Compound & Space group & Functional & Result & experimental value \\
\hline
monoclinic ZrO$_{2}$ & C2/m & DFT (PBEsol) & volume 14.7 Å³ per atom & ZrO2 (P21/c): volume = 11.73 Å³/atom (298 K, diffraction) \\
tetragonal Co$_{4}$PtAl$_{3}$ & P4mm & AM05 & density of states within about 0.2 eV of the Fermi level 0.715 states/eV per atom; spin polarisation near the Fermi level -39.16 %; largest spin moment on one atom 1.735 μB & - \\
orthorhombic V$_{5}$AgC$_{2}$ & Immm & PET-MAD-S 1.6 (machine-learned potential) & shear modulus (Hill average) 94.36 GPa; Young's modulus (Hill average) 246.4 GPa; Poisson's ratio (Hill average) 0.306; longitudinal speed of sound in a polycrystal 6.999 km/s; transverse speed of sound in a polycrystal 3.702 km/s; elastic Debye temperature 543.4 K & - \\
La4GaSnGe4 & P4/m & optPBE-vdW & volume 26.5 Å³ per atom & - \\